Computed values

pyrochlore In2Ge2O7
functional: HSE06
volume: 10 Å³/atom
experimental value: In2Ge2O7 (C2/m): volume 12.54 Å³/atom (diffraction)

SiTeS (space group C2)
functional: r2SCAN+D3(BJ)
volume: 30 Å³/atom

Mo2P3 (space group C2/m)
functional: HSE06
volume: 15 Å³/atom

MoNi2Zn (space group P4/mmm)
functional: r2SCAN
volume: 12 Å³/atom

ZnCd5Se3S3 (space group Pm)
functional: Stillinger-Weber (force field)
volume: 25 Å³/atom

Ti2GaSnGe2 (space group P1)
functional: r2SCAN
volume: 17 Å³/atom

Zr2TaFe (space group P4mm)
functional: PBEsol
volume: 18 Å³/atom

YbNi2AsP (space group Fmm2)
functional: MACE-MPA-0 (machine-learned potential)
volume: 15 Å³/atom

BiSbGa2O6 (space group Cm)
functional: HSE06
volume: 13 Å³/atom

Pd3Te2 (space group R32)
functional: r2SCAN+rVV10
volume: 21 Å³/atom

TiCo2P2 (space group I4/mmm)
functional: SevenNet-0 (machine-learned potential)
volume: 12 Å³/atom

Cu8LiZn5 (space group C2/m)
functional: r2SCAN
volume: 12 Å³/atom

Li2CdLa3Pd3 (space group Amm2)
functional: PBEsol
volume: 22 Å³/atom

RhCo4 (space group R-3m)
functional: PET-OMat-S (machine-learned potential)
volume: 12 Å³/atom

LaY2IrO7 (space group Cmcm)
functional: PBEsol
volume: 13 Å³/atom

Fe2Co5Ni5 (space group C2/m)
functional: PBEsol
volume: 11 Å³/atom

Ti4Nb3Pt2 (space group P-3m1)
functional: r2SCAN
volume: 16 Å³/atom

CuIn3P2S2 (space group P-4m2)
functional: r2SCAN
volume: 23 Å³/atom

LaCuNiGe2 (space group I-4m2)
functional: r2SCAN
volume: 18 Å³/atom

TiPdGe (space group P-62m)
functional: PET-MAD-S 1.6 (machine-learned potential)
volume: 16 Å³/atom
experimental value: volume 15.52 Å³/atom (293 K, diffraction)

Sc3Ni2Ga (space group P4/mmm)
functional: r2SCAN
volume: 17 Å³/atom

TiOs2Si (space group Fm-3m)
functional: r2SCAN
volume: 14 Å³/atom

MgHg2O3 (space group P1)
functional: rev-vdW-DF2
volume: 14 Å³/atom

SrIr (space group Pnma)
functional: BEEF-vdW
volume: 29 Å³/atom

BeCu2I4 (space group I-42m)
functional: SevenNet-0 (machine-learned potential)
volume: 30 Å³/atom

CuIr3In8 (space group Pm-3m)
functional: PET-MAD-S 1.6 (machine-learned potential)
volume: 21 Å³/atom

rhombohedral BaBiO3
functional: HSE06
volume: 16 Å³/atom
experimental value: volume 16.58 Å³/atom (diffraction)

CdBiS2Cl (space group C2/m)
functional: PET-OMAD-S (machine-learned potential)
volume: 23 Å³/atom
experimental value: CdBiS2Cl (Pnma): volume 23.76 Å³/atom (293 K, diffraction)

Y4Ni3RuGa (space group Cm)
functional: r2SCAN
volume: 20 Å³/atom

Sr2Ru3O8 (space group C2/m)
functional: MACE-MPA-0 (machine-learned potential)
volume: 14 Å³/atom

CaZrAsPO8 (space group Cm)
functional: PBEsol
volume: 14 Å³/atom

Ge3C5 (space group Cm)
functional: TPSS
volume: 11 Å³/atom